| Formula | Space group | System | Theory | Remark | Result | experiment |
|---|---|---|---|---|---|---|
| CrMoS4 | P-6m2, hexagonal | +2.4% biaxial strain in the (0001) plane | PBE | - | theoretical band gap 0.00 eV | - |
| GeSnO4 | P-4m2 | on the lattice of HfSnO4 | PBEsol | - | average nearest-neighbor distance ⟨d_NN⟩ 1.990 Å; average distance from the Ge site to its 4 nearest neighbors 1.964 Å | - |
| AlGaAsSb | P3m1, trigonal | - | LDA | - | modulus of rigidity (Hill average) 35.67 GPa; E_Hill 90.26 GPa; C11 117.9 GPa; C12 43.09 GPa; C13 29.94 GPa | - |
| ZnCd2F6 | Immm, orthorhombic | - | LDA | - | electron band mass 0.36 mₑ | - |
| HgSiNAs | P3m1, trigonal | on the lattice of HgSiNP | PBE | - | C44 10.15 GPa; Poisson's ratio ν_H in the Hill approximation 0.390 | - |
| TaMoC2 | R-3m | - | WC | - | electronic DOS in a window of about ±0.2 eV centered on the Fermi energy 0.448 states/eV per atom; average electron speed at the Fermi level 5.657 10⁵ m/s | - |
| InAu | P3m1, trigonal | - | r2SCAN | doubtful | average electron speed at the Fermi level 8.809 10⁵ m/s | - |
| Pb5S3Te2 | R-3m | - | PBE | doubtful: it includes the strain energy of another functional's geometry | formation energy per atom -0.47 eV atom⁻¹ | - |
| RhRu3 | Pm-3m, cubic | +2% biaxial strain in the (110) plane | PBEsol | - | electronic DOS in a window of about ±0.2 eV centered on the Fermi energy 1.003 states/eV per atom; average electron speed at the Fermi level 5.936 10⁵ m/s; E_strained − E_unstrained 22.79 meV atom⁻¹; half-trace of the in-plane stress tensor (compression negative) 13.17 GPa | - |
| Ni3PdGe4 | Pm, monoclinic | - | PBEsol | - | formation energy per atom -0.40 eV atom⁻¹ | - |
| AgCu | Pm-3m, cubic | - | AM05 | without LO-TO splitting | ω_max(Γ) 201 cm-1 | - |
| AlYScN3 | P3m1, trigonal | - | PBE | - | ρ_calc 4.858 g/cm^3; average nearest-neighbor distance ⟨d_NN⟩ 2.230 Å; a-axis length 3.209 Å; lattice parameter c 7.774 Å; average distance from the Y site to its 6 nearest neighbors 2.361 Å | - |
| Pt5Hf | F-43m, cubic | - | SevenNet-0 (machine-learned potential) | - | average volume per atom 16.9 Å^3/atom | - |
| PtGeSi | P-62m, hexagonal | at 3 GPa | SevenNet-l3i5 (machine-learned potential) | - | average volume per atom 16.1 Å^3/atom | - |
| TiSiO4 | Cmmm, orthorhombic | - | PBEsol | - | average volume per atom 9.1 Å^3/atom | - |
| PbSiC2 | P63mc | - | PET-OMAD-S (machine-learned potential) | - | average volume per atom 14.0 Å^3/atom | - |
| ordered PtGe0.5Si0.5 | P21/m, monoclinic | - | PET-OMat-S (machine-learned potential) | - | K_0 154 GPa | - |
| RuCoPt2Si8 | P4mm | - | PBE | - | electronic DOS in a window of about ±0.4 eV centered on the Fermi energy 0.294 states/eV per atom | - |
| Sc2PBr | P4/mmm | - | rSCAN | - | average volume per atom 18.7 Å^3/atom | - |
| VO2F | P4/mmm | - | rSCAN | - | average volume per atom 12.4 Å^3/atom | - |
| ordered Cd0.25Zn0.75S | P3m1, trigonal | -2.4% uniaxial strain along [1-100] | PBEsol | - | theoretical band gap 1.44 eV | Cd0.25Zn0.75S (alloy, P63mc): band gap 3.2 eV (film, optical absorption) |
| tetragonal PbTiO3 | P4mm | -1.5% biaxial strain in the (110) plane, other dimensions held | PBEsol | without LO-TO splitting | ω_max(Γ) 633 cm-1 | unstrained PbTiO3 (tetragonal perovskite, P4mm): highest zone-centre phonon 626.8 cm⁻¹ (ceramic, 300 K, unpolarised Raman) |
| InScO3 | R3c, rhombohedral | - | PBEsol | - | formation energy per atom -2.62 eV atom⁻¹ | - |
| TiGe | Fm-3m, cubic | - | MACE-MPA-0 (machine-learned potential) | - | average volume per atom 17.0 Å^3/atom | - |